First-principles data

1. palladium monosulfide (P6₃mc): r²SCAN volume 19.1 Å³ per atom [observed: PdS (P42/m): volume 17.07 Å³/atom (diffraction)]